DFT results

[PET-OMat-S (machine-learned potential)] L21 TiCu2Al, -0.8% (001) biaxial strain (remark: without LO-TO splitting): top zone-centre optical mode = 288 cm-1
[LDA] InIBr2 (space group No. 8): highest zone-center phonon frequency of the computed cell = 195.8 cm-1
[r²SCAN] CdAlGaSe3Te (space group No. 1), +1.5% (100) biaxial strain: lowest zone-centre optic mode frequency (negative when imaginary) = 58.19 cm-1, ε_∞ (isotropic average) = 6.385, long-wavelength refractive index n_∞ averaged over polarisation directions = 2.527
[r2SCAN+D3(BJ)] ordered Nb2CSe0.5S0.5Te (space group No. 8), ε_biax = +1.5% in the (100) plane, all other strains zero: average nearest-neighbour interatomic distance = 2.430 Å, shortest Se nearest-neighbour distance = 2.620 Å, longest Se bond length in the first coordination shell = 2.631 Å
[r²SCAN] Y6C3Se2S (space group No. 12): formation enthalpy = -1.50 eV atom⁻¹
[r²SCAN] ordered CsBa0.25Sr0.75Bi (space group No. 121), +1.6% (001) biaxial strain: total energy per atom referenced to zero strain = 1.715 meV/atom, mean in-plane stress σ_∥ (positive = tensile) = 0.324 GPa
[HSE] monoclinic Cu2SiS3 (space group Cc), +3% biaxial strain in the (001) plane, other dimensions held: computed E_gap = 2.27 eV; vs experimental value: unstrained Cu2SiS3 (Cc): band gap 2.56 eV (powder)
[HSE06+BSE] FrGaO2 (space group No. 122), -2.4% (001) biaxial strain: refractive index at 589 nm including excitonic effects = 2.005
[DD-PBE0] calcium thioaluminate (CaAl2S4) (space group No. 166): computed direct band gap = 3.293 eV; vs experimental value: CaAl2S4 (Fddd): optical gap 4.83 eV (at 13 K, by optical absorption, on a single crystal)
[GGA-PBEsol] Sn3Si2C3 (space group No. 42), fixed Ge3Si2C3 cell: lowest zone-centre optic mode frequency (negative when imaginary) = 60.06 cm-1
[HISS] Ga2Al4P3Sb3 (space group P3m1): computed direct band gap = 0.553 eV
[HISS] C15 NbCr2 (space group Fd-3m) (remark: without LO-TO splitting): top zone-centre optical mode = 419 cm-1
[GGA-PBEsol] Y4MnFeZn2C2 (space group I4/mmm): K_0 = 102 GPa
[GGA-PBEsol] pyrite-type PtP2 (space group Pa-3): atomic volume = 15.4 Å3/atom; vs experimental value: volume 15.40 Å³/atom (diffraction)
[HSE] ordered In0.5Ga0.5As0.25Sb0.75 (space group No. 8), at 3 GPa: computed E_gap = 0.72 eV
[r²SCAN] CaBiO3 (space group R3), at 5 GPa: lowest zone-centre optic mode frequency (negative when imaginary) = 106.5 cm-1, ε_∞ (isotropic average) = 4.722, long-wavelength refractive index n_∞ averaged over polarisation directions = 2.173, birefringence (n_e − n_o) = -0.004
[HSE] AgAlSiTe3Se (space group No. 1): computed E_gap = 2.21 eV
[PET-OMat-S (machine-learned potential)] Ta2TiGeSi5 (space group No. 5): atomic volume = 14.8 Å3/atom
[HSE] NbPdZn2 (space group No. 123): computed E_gap = 0.00 eV
[SevenNet-l3i5+D3(BJ) (machine-learned potential)] zinc indium selenide (ZnIn2Se4) (space group No. 160): elastic stiffness constant C44 = 5.76 GPa, VRH Poisson's ratio = 0.372
[PET-OMAD-S+D3(BJ) (machine-learned potential)] Li2CaI4 (space group No. 65): atomic volume = 28.9 Å3/atom
[EAM (force field)] Co2PdNi2 (space group No. 12) (remark: without LO-TO splitting): top zone-centre optical mode = 263 cm-1
[HSE] B3AlP3Sb (space group No. 8): formation enthalpy = -0.19 eV atom⁻¹
[HSE06+D3] zirconium disulphide (ZrS2) (space group No. 186), +3% uniaxial deformation along [11-20]: lowest zone-centre optic mode frequency (negative when imaginary) = 15.62 cm-1
[GGA-PBEsol] ZrAuGe2 (space group No. 129): DOS near E_F (about ±0.2 eV) = 0.428 states/eV per atom, Hill-averaged shear modulus G_H = 57.58 GPa, Hill Young's modulus E_H = 150.5 GPa, elastic stiffness constant C11 = 190.0 GPa, elastic stiffness constant C12 = 118.7 GPa, elastic stiffness constant C13 = 94.39 GPa
[GGA-PBEsol] Sc4NiCu3 (space group No. 123): formation enthalpy = -0.33 eV atom⁻¹
[r²SCAN] MgAuGa (space group No. 216): DOS near E_F (about ±0.4 eV) = 0.365 states/eV per atom
[OFR2] Hf2WN3 (space group No. 139): DOS near E_F (about ±0.2 eV) = 0.415 states/eV per atom
[GGA-PBEsol] half-Heusler titanium nickel stannide: K_0 = 138 GPa; vs experimental value: bulk modulus 124.9 GPa
[r²SCAN] PtPd3 (space group No. 187): formation enthalpy = 0.00 eV atom⁻¹
[PET-MAD-S 1.6+D3(BJ) (machine-learned potential)] indium mononitride (InN) (space group No. 216): atomic volume = 15.4 Å3/atom; vs experimental value: InN (P63mc): volume 15.39 Å³/atom (diffraction)
[GGA-PBEsol] Mg4ZnCdS6 (space group No. 12): atomic volume = 17.6 Å3/atom